When zincblende gallium phosphide (space group F4̄3m) is calculated with r2SCAN meta-GGA, the V/N is 20.3 A^3/atom. In the lab, it shows a volume of 20.24 Å³/atom (diffraction).
We ran DFT (PBEsol) on the (100) CaCdF₄ surface (space group C2/m) (6.2 Å film) and found that its mean nearest-neighbour (NN) spacing is 2.316 Å, its geometric slab thickness excluding atomic radii is 4.697 Å and its smallest interatomic separation is 2.306 Å.
When a (110) slab of KF (potassium fluoride) (about 11 Å thick, with Na for the outermost K) is calculated with DFT (PBE), the electron affinity χ is 1.28 eV.
We ran DFT-LDA on CsPbBrCl₂ perovskite (space group P4/mmm) and found that its average electron effective mass is 0.17 m_e.
We ran DFT (PBEsol) on the neutral Cs self-interstitial (Csᵢ) in cubic CsHgCl₃ (space group Pm3̄m) (40-atom cell) and found that its maximum host-atom displacement is 1.573 Å.
We ran MACE-MPA-0 (machine-learned potential) on ordered Ba₀.₅Ca₀.₅Ga₄ (space group Cmmm) and found that its K_0 is 42 GPa.
We ran PBE+D3(BJ) on an ultrathin sheet of ordered GaSe₀.₅S₀.₅ (space group P3m1) (2 layers) (remark: doubtful) and found that its E_vac − E_VBM is 5.44 eV.
We ran PBEsol+D3(BJ) on the (112̄0) ordered ZnS₀.₅Se₀.₅ surface (space group P3m1) (5.9 Å film) and found that its E_vac − E_VBM is 6.06 eV.
We ran r2SCAN+D3(BJ) on WSSe (space group P6̄m2) and found that its cell length a is 3.230 Å and its lattice parameter c is 25.50 Å.
When Pb4SnS4Se (space group R3m) is calculated with DFT (PBE), the cell length a is 4.255 Å and the lattice parameter c is 52.13 Å.
When the (010) ordered Si₀.₅Ge₀.₅ surface (space group Pmm2) (13.9 Å film, hydrogen-capped) is calculated with rVV10 (remark: doubtful: it includes the strain energy of another functional's geometry), the E_surf with the bulk solid and H₂ molecules as reference states is 0.381 J/m2.
When the (100) NbWSi₄ surface (space group C2/m) (4.0 Å film) is calculated with DFT (PBE), the density of states within about 0.2 eV of the Fermi energy is 0.919 states/eV per atom.